{"compound": "D022 TaAl3", "system": "-1% uniaxial strain along [110]", "method": "PET-OMat-S (machine-learned potential)", "min. optical phonon freq. at Γ (imag. as negative) [cm^-1]": 166.5}
{"compound": "Ni1 Se1", "space_group": "P42/mmc", "system": "-1.5% uniaxial strain along [001]", "method": "r²SCAN", "remark": "doubtful", "min. optical phonon freq. at Γ (imag. as negative) [cm^-1]": 129.6}
{"compound": "Mo1 Se2", "system": "2D slab, +1.5% biaxial strain in its plane", "method": "GGA-PBEsol", "min. optical phonon freq. at Γ (imag. as negative) [cm^-1]": 166.0}
{"compound": "TaTe2", "space_group": "R-3m", "system": "+3% uniaxial strain along [11-20]", "method": "LDA", "min. optical phonon freq. at Γ (imag. as negative) [cm^-1]": 111.5}
{"compound": "L12 PtNi3", "space_group": "Pm-3m", "method": "GGA-PBE", "min. optical phonon freq. at Γ (imag. as negative) [cm^-1]": 149.7}
{"compound": "O6 Pb2 Ti1 Zr1", "space_group": "R3m", "method": "GGA-PBE", "min. optical phonon freq. at Γ (imag. as negative) [cm^-1]": -45.69, "direction-averaged optical dielectric constant": 6.683, "zero-frequency electronic refractive index (directional average)": 2.585, "double refraction (ne − no)": -0.116, "experiment": "PbZr0.5Ti0.5O3 (alloy, P4mm): refractive index = 2.54 (film, ellipsometry at 633 nm); PbZr0.5Ti0.5O3 (perovskite, P4mm): electronic permittivity = 5.64 (film, spectroscopic ellipsometry)"}
{"compound": "K5Sr2Bi3", "space_group": "I4/mmm", "method": "GGA-PBEsol", "min. optical phonon freq. at Γ (imag. as negative) [cm^-1]": 27.86}
{"compound": "ZrS3", "space_group": "P21/m", "system": "-1% biaxial strain in the (001) plane", "method": "MACE-MPA-0+D3(BJ) (machine-learned potential)", "min. optical phonon freq. at Γ (imag. as negative) [cm^-1]": 64.80}
{"compound": "Ge2 Pb1 Sn1", "space_group": "R3m", "method": "vdW-DF2", "min. optical phonon freq. at Γ (imag. as negative) [cm^-1]": 25.31}
{"compound": "La1 O3 Y1", "space_group": "P3m1", "system": "at 7.5 GPa", "method": "PET-OMat-S (machine-learned potential)", "min. optical phonon freq. at Γ (imag. as negative) [cm^-1]": 123.8}
{"compound": "pyrite-type RuS2", "space_group": "Pa-3", "system": "at 3 GPa", "method": "GGA-PBEsol", "min. optical phonon freq. at Γ (imag. as negative) [cm^-1]": 182.2}
{"compound": "Al1 N2 Sc1", "space_group": "P4/mmm", "method": "GGA-PBE", "remark": "doubtful", "min. optical phonon freq. at Γ (imag. as negative) [cm^-1]": 137.4}
{"compound": "MnFe2Ni9", "space_group": "P4/mmm", "method": "SevenNet-l3i5 (machine-learned potential)", "min. optical phonon freq. at Γ (imag. as negative) [cm^-1]": 96.11}
{"compound": "alpha-quartz-type CO2", "method": "GGA-PBEsol", "min. optical phonon freq. at Γ (imag. as negative) [cm^-1]": 199.5}
{"compound": "Co1 Rh1", "space_group": "P3m1", "method": "GGA-PBEsol", "min. optical phonon freq. at Γ (imag. as negative) [cm^-1]": 102.1}
{"compound": "C2 V1 W1", "space_group": "Pmm2", "method": "vdW-DF-C09", "min. optical phonon freq. at Γ (imag. as negative) [cm^-1]": 212.0}
{"compound": "Co3 Fe1 Mn1 Ni3", "space_group": "R-3m", "method": "SevenNet-0 (machine-learned potential)", "min. optical phonon freq. at Γ (imag. as negative) [cm^-1]": 111.5}
{"compound": "Cd2 Hf1 O6 Ti1", "space_group": "R3", "method": "MACE-MPA-0 (machine-learned potential)", "min. optical phonon freq. at Γ (imag. as negative) [cm^-1]": 59.65}
{"compound": "Pb1 Si9", "space_group": "I-4m2", "method": "MACE-MPA-0 (machine-learned potential)", "min. optical phonon freq. at Γ (imag. as negative) [cm^-1]": 55.65}
{"compound": "WC-type NbN", "space_group": "P-6m2", "system": "+1% uniaxial strain along [0001], other dimensions held", "method": "r²SCAN", "min. optical phonon freq. at Γ (imag. as negative) [cm^-1]": 510.8}
{"compound": "O7 W1 Zn4", "space_group": "F-43m", "method": "LDA", "min. optical phonon freq. at Γ (imag. as negative) [cm^-1]": 72.09}
{"compound": "GaAl2BN4", "space_group": "P3m1", "method": "GGA-PBEsol", "min. optical phonon freq. at Γ (imag. as negative) [cm^-1]": 128.5}
{"compound": "c-ZrO2", "method": "rev-vdW-DF2", "min. optical phonon freq. at Γ (imag. as negative) [cm^-1]": 240.1}
{"compound": "Ge2SSe", "space_group": "Pmn21", "method": "rev-vdW-DF2", "min. optical phonon freq. at Γ (imag. as negative) [cm^-1]": 35.25}
{"compound": "L12 Pd3Au", "space_group": "Pm-3m", "system": "+2% biaxial strain in the (110) plane", "method": "GGA-PBE", "min. optical phonon freq. at Γ (imag. as negative) [cm^-1]": 107.5}
{"compound": "Ge1 Si5", "space_group": "P3m1", "method": "LDA", "min. optical phonon freq. at Γ (imag. as negative) [cm^-1]": 82.42}
{"compound": "Ga7Sb6As", "space_group": "R3m", "method": "PET-OMAD-S (machine-learned potential)", "min. optical phonon freq. at Γ (imag. as negative) [cm^-1]": 24.97}
{"compound": "As2 Mg2 Sr1", "space_group": "P-3m1", "method": "GGA-PBE", "min. optical phonon freq. at Γ (imag. as negative) [cm^-1]": 103.5, "direction-averaged optical dielectric constant": 8.853, "zero-frequency electronic refractive index (directional average)": 2.975}
{"compound": "AlGaSb2", "space_group": "P3m1", "method": "r²SCAN+D3(BJ)-ATM", "min. optical phonon freq. at Γ (imag. as negative) [cm^-1]": 45.82}
{"compound": "2H-WSSe", "method": "rev-vdW-DF2", "min. optical phonon freq. at Γ (imag. as negative) [cm^-1]": 24.90}
{"compound": "I2 Nb1 O1", "space_group": "C2", "system": "-2% uniaxial strain along [001]", "method": "PBE+D3(BJ)", "min. optical phonon freq. at Γ (imag. as negative) [cm^-1]": 53.16}
{"compound": "B20 CoSi", "space_group": "P213", "system": "-0.5% biaxial strain in the (001) plane", "method": "GGA-PBE", "min. optical phonon freq. at Γ (imag. as negative) [cm^-1]": 191.1}